Simulation summary

According to SevenNet-l3i5 (machine-learned potential), IrCo$_{3}$GeSi$_{3}$ (space group R3, rhombohedral) (remark: without LO-TO splitting) has a highest Γ-point phonon frequency of 401 cm^-1.

According to r2SCAN, a sheet of HfTaSe$_{4}$ (biaxial in-plane strain ε = +3%) (remark: without LO-TO splitting) has a highest Γ-point phonon frequency of 234 cm^-1.

According to PET-OMAD-S (machine-learned potential), NiAl (space group P2$_{1}$3, cubic) (remark: without LO-TO splitting) has a highest Γ-point phonon frequency of 388 cm^-1.

According to EAM (force field), CuFe (space group R-3m) (remark: without LO-TO splitting) has a highest Γ-point phonon frequency of 267 cm^-1.

According to PBE, Al3P2As (space group I-4m2) (remark: without LO-TO splitting) has a highest Γ-point phonon frequency of 430 cm^-1.

As measured, CuBr (F-43m) has a highest zone-centre phonon of 138 cm⁻¹ (single crystal, 80 K, Raman). According to PBE+D3(BJ), zinc blende CuBr (remark: without LO-TO splitting) has a highest Γ-point phonon frequency of 152 cm^-1.

According to optB88-vdW, MnZnS$_{2}$ (space group P$\bar{3}$m1, trigonal) (remark: not the ground state; without LO-TO splitting) has a highest Γ-point phonon frequency of 284 cm^-1.

At the vdW-DF level, NaAuTe (space group P6$_{3}$/mmc, hexagonal) (ε = +1% along [0001], all other strain components zero) (remark: without LO-TO splitting) shows a highest Γ-point phonon frequency of 162 cm^-1.